Calculated properties

crystal, symmetry, system, method, result, experiment
Br₂ClIIn₂Tl₂, P4mm, uniaxial strain ε = -2.4% along [110], DFT-PBE, V/N 34.9 Å^3/atom, -
O₃Y₂, R3̄c, under biaxial strain of -2.4% in the (112̄0) plane, DFT-PBE, V/N 14.3 Å^3/atom, unstrained O3Y2 (Ia-3): volume = 14.89 Å³/atom (diffraction)
cubic SrHfO3, Pm-3m, -, DFT (r2SCAN), electron band mass 0.48 m0, -
In3AlO6, R3, -1.2% biaxial strain in the (0001) plane, DFT-PBE, V/N 11.8 Å^3/atom, -